Simulation summary

Pd2Ti [I4/mmm, #139], tungsten on the palladium site, substituted fraction x = 1/18 by r2SCAN -> a-axis length 3.217 Å, lattice parameter c 8.873 Å, average distance from the dopant site to its 14 nearest neighbors 2.890 Å, atomic volume change ΔΩ/Ω_0 0.546 %
AlLiO6Si2 [C2/c, #15] by PBEsol -> computed E_g 5.5 eV
Cu3Sn [P63/mmc], Sc substituting for Sn, 1 in 6 by HSE06 -> near-Fermi-level density of states (DOS, window half-width ≈ 0.4 eV) 0.252 states/eV per atom
Sc3Rh2Al [P4/mmm], (110) surface, 4.6 Å film by HSE06 -> computed E_g 0.0 eV
CoNi12PdPt2 [Fmm2, #42] by PBEsol -> mean atomic volume 11 Å³/atom
NO2TiY [I2_12_12_1, #24], neutral nitrogen-site vacancy, 40-atom supercell, elemental reference states by HSE06 (remark: doubtful: it includes the strain energy of another functional's geometry) -> formation energy 3.5 eV
PbO2 [C2/m], (100) surface, 7.8 Å film by r2SCAN -> EA 7.1 eV
Hf2SSe7Ta2 [P3m1, #156], niobium on the tantalum site (next to 3 S and 3 Se), substituted fraction x = 1/6 by r2SCAN (remark: doubtful: it includes the strain energy of another functional's geometry) -> substitution energy E_sub -0.2 eV
GeSiW [P3_212, #153] by PET-OMAD-S (machine-learned potential) -> incompressibility 202 GPa
BaIrO6Pt [P312, #149] by r2SCAN -> a-axis length 5.269 Å, lattice parameter c 5.740 Å
In2SeTe [Cm, #8], atomically thin sheet, 1 ML by LDA -> m_h* (harmonic average over directions) 0.715 mₑ
Br4NbOTl [C2, #5], atomically thin sheet, 1 ML by SCAN+rVV10 -> EA 5.5 eV
purple plague (AuAl2), sodium on the aluminum site, doped with 6.25% sodium by r2SCAN -> a-axis length 6.048 Å, average distance from the dopant site to its 4 nearest neighbors 2.720 Å, atomic volume change ΔΩ/Ω_0 1.917 %
AgCl6CsTe(11-20) surface [P312, #149], slab thickness = 6.9 Å by HSE06 -> EA 4.0 eV
CdO (cadmium(II) oxide) [P6_3/mmc, #194], (10-11)-oriented surface, slab thickness = 8.2 Å by HSE06 -> ⟨d_NN⟩ 2.164 Å, geometric slab thickness excluding atomic radii 7.221 Å, minimum interatomic distance 2.097 Å
AuGaPt6 [P4/mmm, #123], neutral gallium-site vacancy, 32 atoms/cell by r2SCAN -> average displacement of first-nearest-neighbor atoms away from the defect site -0.037 Å, maximum atomic displacement in the host lattice 0.088 Å
As2SSe2 [P-1, #2], neutral interstitial lithium atom, 50 atoms/cell by PBEsol+D3(BJ) -> computed largest gap near E_F 0.223 eV, computed highest occupied to lowest unoccupied eigenvalue gap 0.000 eV [lab value: undoped As2SSe2 (amorphous): optical gap = 1.62 eV (298 K, photon energy where absorption coefficient is about 8 cm-1, optical transmission)]
Au6CuInSn8 [P-3m1, #164], bismuth on the tin site (site 2 of 4), substituted fraction x = 1/24 by BEEF-vdW -> substitution energy E_sub 0.2 eV
Pd2PtW [Fmmm, #69] by r2SCAN -> mean separation ⟨d⟩ between platinum and its 12 closest neighbors 2.770 Å
Cd4SSe3(010) surface [C2/m, #12], slab thickness = 9.8 Å by LDA -> work function φ 5.2 eV
CuS2Y [Pnma, #62] by r2SCAN -> mean atomic volume 21 Å³/atom [lab value: volume = 21.06 Å³/atom (diffraction)]
AlIn4P2Sb3 [Imm2, #44] by r2SCAN -> conduction-band effective mass 0.04 mₑ
LaZrAs [P4/nmm], (100) surface, 10.4 Å film by r2SCAN -> surface energy γ 1.3 J m-2
P4Pd2Sr, slab cut parallel to the (100) plane, film thickness ~10 Å, plane indexed on the ordered lattice, Sb replacing the outermost P atoms by r2SCAN (remark: doubtful) -> near-Fermi-level density of states (DOS, window half-width ≈ 0.2 eV) 0.159 states/eV per atom
Cl6CrNaTl2(10-10) surface [P-3m1, #164], slab thickness = 17.9 Å by r2SCAN+rVV10 -> maximum atom-resolved spin moment 2.808 μB
Hf3N4Nb [R-3m, #166] by r2SCAN+rVV10 -> formation energy from the elements -1.8 eV/atom
La3RhAl3Ge2 [P-62m] by mBEEF (remark: doubtful: it includes the strain energy of another functional's geometry) -> formation energy from the elements -0.8 eV/atom
HfS6Zr3(010) surface [C2/m, #12], slab thickness = 5.3 Å by HSE06 -> computed E_g 0.0 eV
Ir6CoNi [C2/m], neutral Co-on-Ir antisite (next to 1 Co, 8 Ir and 3 Ni), 32-atom cell by r2SCAN -> near-Fermi-level density of states (DOS, window half-width ≈ 0.4 eV) 0.953 states/eV per atom, spin polarisation in the vicinity of the Fermi level -15.79 %, net spin magnetic moment per cell 16 μB, maximum atom-resolved spin moment 1.936 μB
AlIrMnNb(110) surface [F-43m, #216], slab thickness = 10.7 Å by HSE06 (remark: doubtful: it includes the strain energy of another functional's geometry) -> surface energy γ 1.7 J m-2
BaCaHf2O6 [Imm2, #44], neutral oxygen-site vacancy (site 2 of 3), 30-atom supercell, elemental reference states by PBEsol -> formation energy 6.6 eV
CuAgNb2O6 [P21] by SG4 -> computed E_g 0.7 eV